ZnTl$_2$SiSe$_4$ (I$\bar{4}$2m) was studied in r2SCAN+rVV10, where its E$_f$ equals -0.61 eV/atom.
Cs2CuPaSe4 (Fddd) was studied in r2SCAN+rVV10, where its E$_f$ equals -1.17 eV/atom.
PbIBr (I4/m) was studied in r2SCAN+rVV10, where its ρ$_{calc}$ equals 5.17 g/cm³, its decomposition energy (negative if stable) equals 53 meV per atom and its cohesive energy equals 2.86 eV/atom.
Within r2SCAN, CuNi$_3$Ca$_2$ (R$\bar{3}$m) is found to have an E$_f$ of -0.11 eV/atom.
Within r2SCAN+U, CrSbO$_3$ (Pnma) is found to have a largest altermagnetic band splitting of 0.22 eV, an average AM spin splitting of 0.045 eV and an altermagnetic (AM) stabilisation energy ΔE = min(E$_{non}$-AM) − min(E$_{AM}$) of 0.7 meV per magnetic atom.
MnCoZn$_2$O$_4$ (Pm) was studied in r2SCAN+U+rVV10 (remark: the magnetic order is undecided), where its largest atomic magnetic moment equals 3.98 μB, its saturation magnetic polarisation J$_s$ equals 0.24 T and its energy advantage of parallel spin alignment over the best alternative arrangement equals -89 meV per magnetic atom.
Within r2SCAN+U, tetragonal lithium cobalt arsenate (I4̄2d) is found to have a ρ$_{calc}$ of 4.88 g/cm³ and a decomposition energy (negative if stable) of 28 meV per atom.
Within r2SCAN, LiNbB3H (Cmcm) is found to have a net magnetization of 0.00 μB per atom.
Within r2SCAN, InPd$_2$As (P4/mmm) is found to have a volume per atom of 18.9 Å3/atom.
W$_3$CdMgN$_6$ (R3) was studied in PBE, where its net magnetization equals 0.00 μB per atom.
InSc$_2$KS$_4$ (P2/m) was studied in r2SCAN+rVV10, where its E$_f$ equals -1.79 eV/atom.
Cu2MgS2 (I-42d) was studied in HSE06, where its net magnetization equals 0.00 μB per atom.
BiTl$_2$Cs$_2$ (Cmce) was studied in PBE, where its ρ$_{calc}$ equals 5.46 g/cm³, its decomposition energy (negative if stable) equals -23 meV per atom and its cohesive energy equals 1.87 eV/atom.
Within r2SCAN, AuRhDy$_2$ (Fm$\bar{3}$m) is found to have a volume per atom of 21.2 Å3/atom.
Within r2SCAN, Al$_2$RbF$_6$ (R$\bar{3}$m) is found to have a net magnetization of 0.00 μB per atom.
Within r2SCAN+U, Cr$_2$FeO$_4$ (Cmcm) is found to have a computed direct gap E$_g$^dir of 2.18 eV. Experiment gives Cr2FeO4 (Fddd) a band gap of 2.5 eV (single crystal, 10 K, optical conductivity onset from reflectivity).
Within PBE, Mn3Fe (P-3m1) is found to have a volume per atom of 11.1 Å3/atom.
Ag$_4$KF$_3$ (P$\bar{3}$m1) was studied in the learned potential PET-MAD, at its own relaxed structure and not DFT's, where its mean atomic volume of the MLFF-optimized structure equals 18.41 Å3/atom, its MLFF-predicted E$_{form}$ after MLFF relaxation equals -1.329 eV/atom and its MLIP energy above competing phases (MLIP-relaxed structures) equals 48 meV per atom.
KZnSb (P63/mmc) was studied in r2SCAN, where its volume per atom equals 31.1 Å3/atom. When KZnSb (P63/mmc) is measured, the volume is 31.24 Å³/atom (diffraction).
Within r2SCAN, Co$_2$MnP$_2$ (I4/mmm) is found to have a ρ$_{calc}$ of 6.34 g/cm³, a cohesive energy of 4.34 eV/atom and a D(E$_F$) of 0.407 per eV per atom.
Cl$_6$O$_8$F$_4$ (P$\bar{1}$) was studied in HSE06, where its computed direct gap E$_g$^dir equals 3.87 eV.
Mn$_5$GeSb$_2$ (P2$_1$/m) was studied in r2SCAN, where its ρ$_{calc}$ equals 6.55 g/cm³, its cohesive energy equals 3.20 eV/atom and its D(E$_F$) equals 0.46 per eV per atom.
Within r2SCAN, AgPrS$_2$ (P$\bar{4}$2$_1$m) is found to have a volume per atom of 24.4 Å3/atom.
LiFe2O3 (C2/m) was studied in r2SCAN+U, where its volume per atom equals 9.2 Å3/atom.
Within r2SCAN+rVV10, Hg$_2$As$_2$O$_3$ (I2$_1$3) is found to have an E$_f$ of -0.81 eV/atom.
AgMnS$_2$O$_8$ (P$\bar{1}$) was studied in r2SCAN+U, where its volume per atom equals 12.6 Å3/atom.
Within PBE, RhSc$_3$C$_4$ (C2/m) is found to have a volume per atom of 11.7 Å3/atom. When it is measured, the volume is 11.55 Å³/atom (diffraction).
VMnF$_6$ (R$\bar{3}$) was studied in r2SCAN+U, where its net magnetization equals 0.00 μB per atom.
Within HSE06, Ti$_5$K$_2$O$_8$N$_2$ (Cm) is found to have a computed band gap of 3.27 eV.
Within HSE06, BaSrHf2O6 (Imm2) is found to have a computed direct gap E$_g$^dir of 5.56 eV and a ρ$_{calc}$ of 7.96 g/cm³.
spinel Co$_2$CuS$_4$ was studied in r2SCAN, where its ρ$_{calc}$ equals 4.91 g/cm³, its decomposition energy (negative if stable) equals -41 meV per atom, its cohesive energy equals 4.11 eV/atom and its D(E$_F$) equals 0.58 per eV per atom. Experiment gives it a density of 4.85 g/cm³ (carrollite, mineral, specific gravity).
Within PBE, Ti2PS (P63/mmc) is found to have a ρ$_{calc}$ of 4.24 g/cm³, a decomposition energy (negative if stable) of 48 meV per atom, a cohesive energy of 5.58 eV/atom and a D(E$_F$) of 0.58 per eV per atom.